First-principles data

With r2SCAN+rVV10, we obtain for Tl2Nb3Br9 (C2/m) a phonon free energy at 50 K of 22 meV per atom, a phonon free energy at 100 K of 15 meV per atom, a phonon free energy at 200 K of -13 meV per atom, a phonon free energy at 298 K of -52 meV per atom, a phonon free energy at 600 K of -215 meV per atom and a phonon free energy at 1000 K of -491 meV per atom. With r²SCAN, we obtain for Al5N3O3 (No. 25) (absolute temperature 600 K) a median phonon group velocity (heat-carrying modes, minimum-κ direction) of 2.7 km s⁻¹ and a τ_median of heat carriers along the axis of smallest κ of 10 ps. Calculations on Ba2BiInSe5 (No. 36) with r2SCAN+rVV10 yield a largest phonon frequency in the Brillouin zone of 238 1/cm, a highest longitudinal-optic mode frequency at the Brillouin zone centre of 238 1/cm, a DOS-weighted average phonon frequency ωav of 110 1/cm, a Debye temperature θD from the average phonon frequency of 211 K, a width of the largest phonon bandgap of 12 1/cm and an E_ZPE of 20.4 meV per atom. With r2SCAN+U, we obtain for CsV(SO4)2 (P-3) a u_rms of O along c at 298 K of 0.137 angstrom and a r.m.s. amplitude of thermal vibration of O transverse to the c-axis at T = 298 K of 0.113 angstrom. With r2SCAN+rVV10 and r2SCAN, we obtain for InS (No. 187) a mean polar LO phonon energy of 37 meV. With GGA-PBEsol, we obtain for GaGd (No. 63) a plasma frequency of the majority-spin carriers of 2.5 eV, a density of states at the Fermi energy in the majority spin channel of 0.39 per eV per atom, a majority-spin electron–phonon coupling constant λ of 0.53, a λtr (majority spin) of 0.62, a minority-spin plasma energy of 1.7 eV and a minority-spin density of states at the Fermi level of 0.38 per eV per atom. With r²SCAN, we obtain for ClOSm (No. 129) a largest phonon frequency in the Brillouin zone of 584 1/cm, a highest longitudinal-optic mode frequency at the Brillouin zone centre of 563 1/cm, a DOS-weighted average phonon frequency ωav of 244 1/cm, a Debye temperature θD from the average phonon frequency of 469 K, a width of the largest phonon bandgap of 100 1/cm and an E_ZPE of 45.5 meV per atom. Calculations on C2H10Li2N2O8S2 (No. 15) with r2SCAN+rVV10 yield a single-axis rms displacement u_rms (Li, 298 K) of 0.125 angstrom, a single-axis rms displacement u_rms (C, 298 K) of 0.130 angstrom, a single-axis rms displacement u_rms (O, 298 K) of 0.129 angstrom, a single-axis rms displacement u_rms (N, 298 K) of 0.123 angstrom, a single-axis rms displacement u_rms (H, 298 K) of 0.188 angstrom and a single-axis rms displacement u_rms (S, 298 K) of 0.100 angstrom. With r2SCAN with spin–orbit coupling, we obtain for conduction electrons in rock-salt NY (remark: The undoped crystal's own electrons and holes change the coefficient by 10 μV/K or more up to 10¹⁸ per cm³ at 600 K and up to 10¹⁹ at 900 K, and the second set's often at heavier doping and lower temperature too. Those values hang on the gap, and on giving electrons and holes the same relaxation time. r2SCAN usually makes a gap too narrow. HSE06 gives these bands a gap of 1.07 eV) a highest power factor normalised by the relaxation time at room temperature of 9.3 ×10¹⁰ W/(m K² s), a highest power factor normalised by the relaxation time at 600 K of 25 ×10¹⁰ W/(m K² s) and a highest power factor normalised by the relaxation time at 900 K of 45 ×10¹⁰ W/(m K² s). With r2SCAN and r2SCAN+rVV10, we obtain for Cd2SeTe (No. 115) (remark: signs depend on the cell's orientation) an optical-phonon contribution to the Pockels tensor element r51 of -0.65 pm/V and an optical-phonon contribution to the Pockels tensor element r13 of -0.53 pm/V. With r²SCAN, we obtain for Hf3O8Sn (No. 3) a heat of formation of -3.3 eV/atom. In experiments on NiSi2 (Fm-3m), the volume is 13.17 Å³/atom (diffraction). With r²SCAN, we obtain for fluorite-type NiSi2 a V/N of 13 Å³ per atom. With r²SCAN, we obtain for SrZn2WN4 (I-42m) a static dielectric constant of 15. Calculations on CdGe2P4Zn (No. 82) with r²SCAN yield a theoretical Eg^dir of 1.42 eV. With r2SCAN+U and HSE06, we obtain for La2MgMnO6 (No. 148) a frequency of the strongest IR mode of 377 1/cm, an intensity of the strongest IR band of 2139 km/mol, a total infrared absorption intensity of 9280 km/mol and a highest polar LO phonon frequency of 717 1/cm. With r²SCAN, we obtain for Ag7F12Sc (No. 148) an average phonon frequency of the Ag atoms of 97 1/cm, an average phonon frequency of the Sc atoms of 288 1/cm and an average phonon frequency of the F atoms of 206 1/cm. Calculations on electrons in Ca5SnTe6 (C2/m) with r2SCAN with spin–orbit coupling yield a Seebeck coefficient (1e+18 cm⁻³ doping, 300 K) of -495 uV/K, a Seebeck coefficient (1e+19 cm⁻³ doping, 300 K) of -300 uV/K, a Seebeck coefficient (1e+20 cm⁻³ doping, 300 K) of -125 uV/K and a Seebeck coefficient (1e+21 cm⁻³ doping, 300 K) of -26 uV/K. With r²SCAN, we obtain for InS4Sb (No. 74) a single-axis rms displacement u_rms (In, 298 K) of 0.108 angstrom, a single-axis rms displacement u_rms (Sb, 298 K) of 0.095 angstrom and a single-axis rms displacement u_rms (S, 298 K) of 0.102 angstrom. Calculations on AgBiO6Y2 (No. 146) with r²SCAN yield a frequency of the strongest IR mode of 307 1/cm, an intensity of the strongest IR band of 1590 km/mol, a total infrared absorption intensity of 7341 km/mol and a highest polar LO phonon frequency of 595 1/cm. Calculations on ErLiO12P4 (No. 15) (absolute temperature 300 K) with r²SCAN yield a phononic part of the thermal conductivity of 2.7 W/m-K, a κL (isotopically pure) of 2.7 W/m-K, a lattice thermal conductivity at a grain size of 100 nm of 2.0 W/m-K, a lattice contribution to the thermal diffusivity of 1.2 mm²/s, an isochoric volumetric heat capacity of 2.14 MJ/(m³ K) and a heat-capacity-weighted anharmonic phonon linewidth as a percentage of frequency of 1.8. With r²SCAN, we obtain for IrO6Sr3Y (No. 167) a static dielectric constant of 13. Calculations on conduction electrons in C2LiN4Y (No. 60) with HSE06 with spin–orbit coupling yield a highest power factor normalised by the relaxation time at room temperature of 20 ×10¹⁰ W/(m K² s), a highest power factor normalised by the relaxation time at 600 K of 41 ×10¹⁰ W/(m K² s) and a highest power factor normalised by the relaxation time at 900 K of 50 ×10¹⁰ W/(m K² s). With HSE06 with spin–orbit coupling, we obtain for hole carriers in As2BaCa (No. 187) a highest power factor normalised by the relaxation time at room temperature of 3.7 ×10¹⁰ W/(m K² s), a highest power factor normalised by the relaxation time at 600 K of 13 ×10¹⁰ W/(m K² s) and a highest power factor normalised by the relaxation time at 900 K of 28 ×10¹⁰ W/(m K² s). Calculations on anti-K2NiF4-type Ca4OP2 with r²SCAN yield an optical permittivity ε_opt of 6.49, an ε_ion of 18.6, a refraction index of 2.55, an optical anisotropy Δn of 0.087, a reflectivity below the band gap of 0.190 and an electronic polarizability of 23.4 Å³ per formula unit.